Compound & Space group & System & Theory & Mean atomic volume [Å³/atom] & experimental value \\
\hline
SrMnAgP & P4/nmm & - & PET-OMat-S (machine-learned potential) & 20.8 & - \\
cubic CaSiO3 perovskite & Pm-3m & - & PET-OMat-S+D3(BJ) (machine-learned potential) & 9.2 & CaSiO3 (P-1): volume = 13.36 Å³/atom (diffraction) \\
Pt3Se4Te2 & Cm & under an applied pressure of 3 GPa & r²SCAN+D3(BJ) & 20.8 & - \\
Na4SrCS & P-6m2 & - & DFT (PBEsol) & 23.3 & - \\
In8N3As4Sb & P3m1 & - & r2SCAN meta-GGA & 24.0 & - \\
brannerite-type ZnV2O6 & C2/m & - & PET-MAD-S 1.6 (machine-learned potential) & 11.0 & ZnV2O6 (C2): volume = 11.07 Å³/atom (diffraction) \\
MgCd3Se2Te2 & P3m1 & - & DFT (PBEsol) & 30.9 & - \\
AgAuBr4 & C2/m & - & r²SCAN+D3(BJ) & 30.0 & - \\
Fe3PtSb12 & R-3 & - & DFT (PBE) & 24.6 & - \\
tantalum tetrachloride (TaCl4) & C2/m & - & r²SCAN+rVV10 & 24.1 & volume = 24.57 Å³/atom (diffraction) \\
Cr4Mg2CAs & P-3m1 & - & PET-OMat-S (machine-learned potential) & 13.7 & - \\
HfZrPt12In2 & I4/mmm & - & DFT (PBEsol) & 15.9 & - \\